DFT results

| Formula | Space group | System | Functional | Remark | Result | measured |
|---|---|---|---|---|---|---|
| Zr5Ga | P4/mmm | - | MACE-MPA-0 (machine-learned potential) | - | formation energy from the elements -0.2 eV per atom | - |
| Mg4Zn3Ga | P4/mmm | - | r²SCAN | - | average DOS within approximately ±0.2 eV of the Fermi level 0.316 states/eV per atom | - |
| Ba2Sr4ZrO8 | I4/mmm | - | r2SCAN+D3(BJ) | - | volume per atom 18 Å^3/atom | - |
| ZnCo2Ga | Fm-3m | - | AM05 | - | calculated band gap 0.0 eV | - |
| Mg6NiPtPd4 | I4/mmm | +1.6% uniaxial strain along [001], other dimensions held | MACE-MPA-0 (machine-learned potential) | doubtful: it relaxed to a cell whose proportions differ from the given one's by over 8% | energy difference ΔE with respect to the unstrained lattice 1.282 meV atom⁻¹; uniaxial tensile stress (negative in compression) 1.586 GPa | - |
| Mg2SnGeP4 | I-4 | - | PET-MAD-S 1.6 (machine-learned potential) | - | lowest optical phonon frequency at Γ (imaginary shown as negative) 102.4 cm-1; lattice thermal conductivity at 300 K, averaged over x, y and z 16.89 W m-1 K-1; lattice thermal conductivity perpendicular to the c axis at 300 K 16.50 W m-1 K-1; lattice thermal conductivity κL along c at 300 K 17.67 W m-1 K-1; mean phonon thermal conductivity κph at 300 K, excluding phonon-isotope scattering 17.84 W m-1 K-1 | - |
| SrZn2AlSi | Imm2 | on the lattice of CaZn2AlSi | r²SCAN | - | calculated band gap 0.0 eV | - |
| Mg2Ge2AsP3 | C2 | - | PBEsol | doubtful | static dielectric constant κ 13 | - |
| LaNi2P2 | I4/mmm | at 2.5 GPa | LDA | - | volume per atom 14 Å^3/atom | LaNi2P2 (I4/mmm) at ambient pressure: volume = 15.47 Å³/atom (diffraction) |
| Ta3Co2Rh3 | Cmmm | - | PBEsol | - | longitudinal acoustic velocity (polycrystalline average) 5.149 km/s; transverse sound velocity vt of the polycrystalline aggregate 2.542 km/s; Debye temperature from elastic constants 351.3 K | - |
| BeO | P42/mnm | +1% uniaxial strain along [110] | MN15 | - | volume per atom 7 Å^3/atom | unstrained BeO (P42/mnm): volume = 6.97 Å³/atom (diffraction) |
| La2In2O2Se3S | Pmc21 | - | HSE06 | - | volume per atom 21 Å^3/atom | - |
| Y2Cu3Ga | Cm | - | MACE-MPA-0 (machine-learned potential) | - | K0 74 GPa | - |
| BeZn4Se2Te3 | Cm | - | PBEsol | - | electron effective mass 0.11 m_e | - |
| SnPtS2Te2 | P2/m | -2.4% uniaxial strain along [100] | rVV10 | doubtful: it relaxed to a cell whose proportions differ from the given one's by over 8% | calculated band gap 0.0 eV | - |
| MgCdTe2 | R3m | -1% uniaxial strain along [0001] | PBEsol | - | calculated lowest direct bandgap 1.277 eV | - |